First-principles data

Compound	Space group	System	measured	Method	Remark	Result
triclinic C10H8ClN3	P-1	-	volume 10.36 Å³/atom (100 K, diffraction)	SevenNet-l3i5+D3(BJ) (machine-learned potential)	-	atomic volume 9.8 Å^3/atom
monoclinic VZrMg2N4	P2/m	-	-	SevenNet-0 (machine-learned potential)	-	G_H 78.21 GPa; VRH Young's modulus 208.1 GPa; ν (Hill average) 0.330; polycrystalline P-wave velocity 8.026 km s⁻¹; transverse elastic wave velocity in the polycrystal 4.039 km s⁻¹; θ_D from elastic constants 612.2 K
monoclinic AlCdAgTe3	Cm	biaxially strained by +1.6% in the (001) plane	-	GW (G0W0 from HSE06)	-	computed band gap E_g 1.58 eV
ZrTiSe4	P2/m	-3% biaxial strain in the (001) plane, other dimensions held	-	LDA	-	electronic density of states near the Fermi level (within about 0.2 eV) 0.251 states/eV per atom; ΔE vs. the undeformed cell 14.36 meV/atom; mean in-plane normal stress in the tension-positive convention -3.806 GPa
orthorhombic Cr2Se2ClI	Pmm2	biaxially strained by +1% in the (001) plane	-	rev-vdW-DF2	-	net magnetization 1.00 μ_B/atom
orthorhombic lead ferrotantalate	Pmm2	uniaxial [001] strain of +2%	unstrained Pb2FeTaO6 (alloy, R3m): ordered moment 3.08 μB (for Fe, 10 K, neutron powder diffraction)	r2SCAN	not the ground state	highest spin moment of any atom 4.112 μB
Ni2AgCu2Al5	C2/m	-	-	PBEsol	-	atomic volume 13.9 Å^3/atom
Sr2MgSn3	Cm	-	-	HSE06	-	electronic density of states near the Fermi level (within about 0.2 eV) 0.169 states/eV per atom
orthorhombic GaAlNBi	Pmn2_1	biaxially strained by +2.4% in the (010) plane	-	r2SCAN+D3(BJ)	-	computed band gap E_g 0.00 eV
orthorhombic SnZnO2	Imma	-	-	r2SCAN+rVV10	-	computed smallest valence-to-conduction band gap at the same k-point 2.053 eV
cubic Ga7Ti	Fm-3m	biaxially strained by -0.5% in the (001) plane	-	HSE06	-	electronic density of states near the Fermi level (within about 0.2 eV) 0.481 states/eV per atom; ΔE vs. the undeformed cell 0.225 meV/atom; mean in-plane normal stress in the tension-positive convention -0.419 GPa
Cu3Bi	R-3m	-	-	PET-OMAD-S (machine-learned potential)	-	formation energy per atom 0.11 eV atom⁻¹